[rVV10] Ta4C2Se3S in Pm: V/N = 17.6 Å³ per atom
[PET-OMat-S+D3(BJ) (machine-learned potential)] InP: V/N = 25.6 Å³ per atom [lab value: volume = 25.03 Å³/atom (diffraction)]